{"compound": "B3 AlAs", "system": "at 4 GPa", "observed": "AlAs (cubic, F-43m) at ambient pressure: a = 5.661 Å (300 K); AlAs (zincblende, F-43m) at ambient pressure: density 3.76 g/cm³", "method": "PBEsol", "lattice parameter a [Å]": 5.580, "mass density [g/cm3]": 3.895, "mean NN distance [Å]": 2.416, "minimum first-shell distance around Al [Å]": 2.416, "maximum distance from Al to its first-shell neighbors [Å]": 2.416, "ΔV/V0 [%]": -4.870}
{"compound": "Ca1 Sb2 Zn2", "space_group": "#164", "observed": "a = 4.434, c = 7.449 Å (trigonal CaAl2Si2 type, 173 K, single crystal x-ray diffraction)", "method": "r2SCAN", "lattice parameter a [Å]": 4.441, "c [Å]": 7.462, "mass density [g/cm3]": 5.398, "mean NN distance [Å]": 2.794, "minimum first-shell distance around Ca [Å]": 3.210, "maximum distance from Ca to its first-shell neighbors [Å]": 3.210}
{"compound": "C2 Hf2 N1 Ta1", "space_group": "#164", "method": "PBEsol", "lattice parameter a [Å]": 3.199, "c [Å]": 7.797, "mass density [g/cm3]": 13.84, "mean NN distance [Å]": 2.250}
{"compound": "ZB InP", "system": "+1% uniaxial strain along [111]", "observed": "unstrained InP (cubic -43m, F-43m): density 4787 kg/m³; unstrained InP (zincblende, F-43m): a = 5.869 Å (table headed low temperature)", "method": "PBEsol", "lattice parameter a [Å]": 5.884, "mass density [g/cm3]": 4.753, "mean NN distance [Å]": 2.546, "minimum first-shell distance around P [Å]": 2.546, "maximum distance from P to its first-shell neighbors [Å]": 2.555, "average transverse strain [%]": -0.230}
{"compound": "akimotoite (MgSiO₃)", "system": "at 9 GPa", "observed": "MgSiO3 (ilmenite type, R-3) at ambient pressure: a = 4.728, c = 13.559 Å, density 3.81 g/cm³ (from unit cell)", "method": "PBEsol", "lattice parameter a [Å]": 4.693, "c [Å]": 13.34, "mass density [g/cm3]": 3.932, "mean NN distance [Å]": 1.796, "minimum first-shell distance around Mg [Å]": 1.966, "maximum distance from Mg to its first-shell neighbors [Å]": 2.127}
{"compound": "rhombohedral WS₂", "observed": "a = 3.162, c = 18.5 Å (rhombohedral), density 7.73 g/cm³ (3R)", "method": "rev-vdW-DF2", "lattice parameter a [Å]": 3.174, "c [Å]": 18.54, "mass density [g/cm3]": 7.638, "mean NN distance [Å]": 2.417}
{"compound": "delafossite CuGaO2", "space_group": "R-3m", "system": "+1.2% biaxial strain in the (0001) plane", "observed": "unstrained CuGaO2 (R-3m): density 6.034 g/cm³ (X-ray); unstrained CuGaO2 (delafossite, R-3m): a = 2.98 Å", "method": "PBEsol", "lattice parameter a [Å]": 3.009, "c [Å]": 17.05, "mass density [g/cm3]": 6.155, "mean NN distance [Å]": 1.883, "minimum first-shell distance around Ga [Å]": 2.004, "maximum distance from Ga to its first-shell neighbors [Å]": 2.004}
{"compound": "Al1 In1 N2", "space_group": "#160", "method": "PBEsol", "lattice parameter a [Å]": 3.298, "c [Å]": 16.37, "mass density [g/cm3]": 5.485, "mean NN distance [Å]": 1.951, "minimum first-shell distance around Al [Å]": 1.862, "maximum distance from Al to its first-shell neighbors [Å]": 1.983}
{"compound": "wurtzite BP", "system": "+0.8% biaxial strain in the (11-20) plane", "observed": "unstrained BP (sphalerite, F-43m): density 2.9 g/cm³ (low-temperature form)", "method": "PBEsol", "lattice parameter a [Å]": 3.197, "c [Å]": 5.317, "mass density [g/cm3]": 2.962, "mean NN distance [Å]": 1.958, "minimum first-shell distance around B [Å]": 1.958, "maximum distance from B to its first-shell neighbors [Å]": 1.988}
{"compound": "Mo1 Si4 W1", "space_group": "#65", "method": "PBEsol", "lattice parameter a [Å]": 4.521, "lattice parameter b [Å]": 7.818, "c [Å]": 4.521, "mass density [g/cm3]": 8.151, "mean NN distance [Å]": 2.590}
{"compound": "Ge1 Mg1 N2", "space_group": "#166", "system": "-0.8% uniaxial strain along [0001]", "observed": "unstrained Ge1 Mg1 N2 (Pna21): density 4.41 g/cm³ (X-ray density, X-ray powder diffraction)", "method": "PBEsol", "lattice parameter a [Å]": 2.967, "c [Å]": 14.80, "mass density [g/cm3]": 5.513, "mean NN distance [Å]": 2.076, "minimum first-shell distance around N [Å]": 2.038, "maximum distance from N to its first-shell neighbors [Å]": 2.189}
{"compound": "defect chalcopyrite CdGa₂S₄", "system": "at 6 GPa", "observed": "CdGa2S4 (defect chalcopyrite, I-4) at ambient pressure: a = 5.56 Å (298 K), density 4.03 g/cm³", "method": "PBEsol", "lattice parameter a [Å]": 5.286, "c [Å]": 9.910, "mass density [g/cm3]": 4.559, "mean NN distance [Å]": 2.278, "minimum first-shell distance around Ga [Å]": 2.245, "maximum distance from Ga to its first-shell neighbors [Å]": 2.261}
{"compound": "Al1 B1 P2", "space_group": "#156", "method": "PBEsol", "lattice parameter a [Å]": 3.486, "c [Å]": 5.989, "mass density [g/cm3]": 2.628, "mean NN distance [Å]": 2.079, "minimum first-shell distance around B [Å]": 1.977, "maximum distance from B to its first-shell neighbors [Å]": 2.103}
{"compound": "CaZn2P2", "space_group": "P-3m1", "observed": "a = 4.038, c = 6.836 Å (trigonal P-3m1 Zintl phase, powder X-ray diffraction refinement)", "method": "PBEsol", "lattice parameter a [Å]": 3.986, "c [Å]": 6.735, "mass density [g/cm3]": 4.172, "mean NN distance [Å]": 2.506, "minimum first-shell distance around Ca [Å]": 2.899, "maximum distance from Ca to its first-shell neighbors [Å]": 2.899}
{"compound": "zinc-blende GaAs", "space_group": "F-43m", "system": "at 2 GPa", "observed": "GaAs (zincblende, F-43m) at ambient pressure: a = 5.653 Å (300 K), density 5.3 g/cm³ (300 K)", "method": "PBEsol", "lattice parameter a [Å]": 5.611, "mass density [g/cm3]": 5.440, "mean NN distance [Å]": 2.429, "minimum first-shell distance around As [Å]": 2.429, "maximum distance from As to its first-shell neighbors [Å]": 2.429, "ΔV/V0 [%]": -2.640}
{"compound": "Al1 Ba1 H1 Si1", "space_group": "#156", "system": "-1.6% uniaxial strain along [0001]", "observed": "unstrained Al1 Ba1 H1 Si1 (P3m1): a = 4.309 Å (powder)", "method": "PBEsol", "lattice parameter a [Å]": 4.312, "c [Å]": 5.000, "mass density [g/cm3]": 3.989, "mean NN distance [Å]": 2.140, "minimum first-shell distance around Si [Å]": 2.516, "maximum distance from Si to its first-shell neighbors [Å]": 2.516}
{"compound": "cubic ReO₃", "observed": "a = 3.748 Å (D0_9), density 7.38 g/cm³ (D0_9)", "method": "PBEsol", "lattice parameter a [Å]": 3.767, "mass density [g/cm3]": 7.277, "mean NN distance [Å]": 1.883, "minimum first-shell distance around Re [Å]": 1.883, "maximum distance from Re to its first-shell neighbors [Å]": 1.883}
{"compound": "zinc-blende GaP", "space_group": "#216", "system": "at 1.5 GPa", "observed": "GaP (cubic, F-43m) at ambient pressure: a = 5.451 Å (300 K); GaP (sphalerite, F-43m) at ambient pressure: density 4131 kg/m³", "method": "PBEsol", "lattice parameter a [Å]": 5.405, "mass density [g/cm3]": 4.236, "mean NN distance [Å]": 2.340, "minimum first-shell distance around Ga [Å]": 2.340, "maximum distance from Ga to its first-shell neighbors [Å]": 2.340, "ΔV/V0 [%]": -1.669}
{"compound": "NiAs-type PtSn", "system": "at 2 GPa", "observed": "PtSn (niggliite, P63/mmc) at ambient pressure: a = 4.1, c = 5.432 Å; PtSn (niggliite, nickeline group, P63/mmc) at ambient pressure: density 13.18 g/cm³", "method": "PBEsol", "lattice parameter a [Å]": 4.104, "c [Å]": 5.425, "mass density [g/cm3]": 13.17, "mean NN distance [Å]": 2.721, "minimum first-shell distance around Pt [Å]": 2.712, "maximum distance from Pt to its first-shell neighbors [Å]": 2.730}
{"compound": "3C-SiC", "space_group": "#216", "observed": "a = 4.36 Å (3C, 300 K), density 3.17 g/cm³ (β, whiskers)", "method": "PBEsol", "lattice parameter a [Å]": 4.357, "mass density [g/cm3]": 3.220, "mean NN distance [Å]": 1.887}
{"compound": "antiperovskite Sr3NSb", "space_group": "Pm-3m", "system": "at 1 GPa", "observed": "Sr3NSb (Pm-3m) at ambient pressure: a = 5.173 Å (Guinier powder XRD)", "method": "PBEsol", "lattice parameter a [Å]": 5.099, "mass density [g/cm3]": 4.993, "mean NN distance [Å]": 2.761, "minimum first-shell distance around Sr [Å]": 2.549, "maximum distance from Sr to its first-shell neighbors [Å]": 2.549, "ΔV/V0 [%]": -1.867}
{"compound": "Ge1 Si7", "space_group": "#115", "method": "PBEsol", "lattice parameter a [Å]": 3.862, "c [Å]": 10.92, "mass density [g/cm3]": 2.745, "mean NN distance [Å]": 2.360}
{"compound": "cuprite-type Ag₂O", "system": "at 12 GPa", "observed": "Ag2O (C3 (cuprite type), Pn-3m) at ambient pressure: a = 4.74 Å (diffraction); Ag2O (cubic, Pn-3m) at ambient pressure: density 7.143 g/cm³ (289.8 K)", "method": "r2SCAN", "lattice parameter a [Å]": 4.585, "mass density [g/cm3]": 7.986, "mean NN distance [Å]": 1.985, "minimum first-shell distance around Ag [Å]": 1.985, "maximum distance from Ag to its first-shell neighbors [Å]": 1.985, "ΔV/V0 [%]": -10.30}
{"compound": "B1 CsF", "system": "at 4 GPa", "observed": "CsF (NaCl structure, Fm-3m) at ambient pressure: density 4.627 g/cm³; CsF (cF8, Fm-3m) at ambient pressure: a = 6.01 Å", "method": "r2SCAN", "lattice parameter a [Å]": 5.791, "mass density [g/cm3]": 5.196, "mean NN distance [Å]": 2.895, "minimum first-shell distance around F [Å]": 2.895, "maximum distance from F to its first-shell neighbors [Å]": 2.895, "ΔV/V0 [%]": -10.74}
{"compound": "wurtzite ZnS", "space_group": "P63mc", "system": "at 4 GPa", "observed": "ZnS (wurtzite 2H, P63mc) at ambient pressure: a = 3.82, c = 6.26 Å (synthetic), density 4.09 g/cm³ (X-ray density)", "method": "PBEsol", "lattice parameter a [Å]": 3.720, "c [Å]": 6.117, "mass density [g/cm3]": 4.415, "mean NN distance [Å]": 2.283, "minimum first-shell distance around S [Å]": 2.283, "maximum distance from S to its first-shell neighbors [Å]": 2.285}
{"compound": "hexagonal MoP", "system": "+0.75% uniaxial strain along [1-100]", "observed": "unstrained MoP (P-6m2): density 7.34 g/cm³; unstrained MoP (hP2, P-6m2): a = 3.23 Å", "method": "PBEsol", "lattice parameter a [Å]": 3.223, "c [Å]": 3.167, "mass density [g/cm3]": 7.431, "mean NN distance [Å]": 2.439, "minimum first-shell distance around P [Å]": 2.439, "maximum distance from P to its first-shell neighbors [Å]": 2.443}
{"compound": "antifluorite Na2S", "space_group": "Fm-3m", "observed": "a = 6.526 Å (antifluorite), density 1.856 g/cm³ (C1)", "method": "PBEsol", "lattice parameter a [Å]": 6.506, "mass density [g/cm3]": 1.882, "mean NN distance [Å]": 2.817, "mean separation ⟨d⟩ between sodium and its 4 closest neighbors [Å]": 2.817}
{"compound": "C1 Ca1 N2", "space_group": "#166", "system": "+1.6% biaxial strain in the (0001) plane", "observed": "unstrained C1 Ca1 N2 (CsCl2I type, R-3m): a = 3.67, c = 14.85 Å; unstrained C1 Ca1 N2 (hexagonal, R-3m): density 2.29 g/cm³ (298 K)", "method": "r2SCAN", "lattice parameter a [Å]": 3.748, "c [Å]": 14.71, "mass density [g/cm3]": 2.231, "mean NN distance [Å]": 1.544, "minimum first-shell distance around Ca [Å]": 2.484, "maximum distance from Ca to its first-shell neighbors [Å]": 2.484}
{"compound": "C1 Ge1", "space_group": "#166", "method": "PBEsol", "lattice parameter a [Å]": 3.229, "c [Å]": 16.39, "mass density [g/cm3]": 5.695, "mean NN distance [Å]": 1.779, "minimum first-shell distance around Ge [Å]": 2.001, "maximum distance from Ge to its first-shell neighbors [Å]": 2.001}
{"compound": "α-Al", "observed": "a = 4.04 Å, density 2.7 g/cm³ (cubic, 293 K)", "method": "PBEsol", "lattice parameter a [Å]": 4.015, "mass density [g/cm3]": 2.770, "mean NN distance [Å]": 2.839}
{"compound": "wurtzite ZnO", "space_group": "#186", "observed": "a = 3.249, c = 5.204 Å (wurtzite), density 5.6 g/cm³ (zincite, synthetic)", "method": "PBEsol", "lattice parameter a [Å]": 3.231, "c [Å]": 5.216, "mass density [g/cm3]": 5.730, "mean NN distance [Å]": 1.970, "d_min(Zn–any atom) [Å]": 1.970}
{"compound": "wurtzite GaN", "space_group": "P63mc", "observed": "a = 3.189, c = 5.186 Å (wurtzite, 298 K), density 6.095 g/cm³", "method": "PBEsol", "lattice parameter a [Å]": 3.183, "c [Å]": 5.186, "mass density [g/cm3]": 6.113, "mean NN distance [Å]": 1.946, "minimum first-shell distance around Ga [Å]": 1.946, "maximum distance from Ga to its first-shell neighbors [Å]": 1.953}